Calculated properties

Sc5Ge3 in P63/mcm by HSE → atomic volume 20 Å3/atom
Hg7InS6Cl5 in P-1 by optB86b-vdW → atomic volume 26 Å3/atom [measured: volume 25.02 Å³/atom (293 K, diffraction)]